Computed values

Within evGW0@r²SCAN, C14H12N2Se4 [P-1] (P = 2 GPa) is found to have a calculated smallest direct gap of 1.830 eV.

Within DFT-LDA, AlCo2Mo [Fm-3m] (remark: doubtful) is found to have an E_f of -0.2 eV/atom.

Within PET-OMat-S (machine-learned potential), BiFeTe [P2_1/c] is found to have a cell volume per atom of 22 Å^3/atom.

FeIr3 [Pm-3m] (uniaxially strained by +0.75% along [110]) was studied in GGA-PBEsol, where its cell volume per atom equals 13 Å^3/atom.

Within PBEsol+U+SOC, La5P4S [Immm] is found to have a calculated electronic band gap of 0.0 eV.

Within r²SCAN, Ge2NiPdPt2 [P3m1] (P = 1.5 GPa) is found to have a change in cell volume of -0.913 %.

Pb4H6Cl10Si4 [P-1] (-3.6% uniaxial strain along [100], other dimensions held) was studied in DFT-LDA (remark: doubtful), where its harmonic mean of the directional hole effective masses equals 4.233 m₀.

Within rigid-ion Morse (force field), wadsleyite (Mg2O4Si) [Imma] is found to have a cell volume per atom of 10 Å^3/atom. In the lab, Mg2O4Si (Imma) shows a volume of 9.61 Å³/atom (diffraction).

Within GGA-PBEsol, BiCdIn3 [P2_1/m] is found to have an E_f of 0.0 eV/atom.

γ-NOTa ((100) in-plane biaxial strain of +1.6%) was studied in r²SCAN, where its effective mass of electrons equals 1.25 m₀.

Within GGA-PBEsol, BiS2 [C2/c] is found to have an E_f of -0.2 eV/atom.

Within GGA-PBEsol, TaOsAgO6 [P312] (-2% biaxial strain in the (0001) plane) is found to have a net magnetization of 0.2 μB per atom.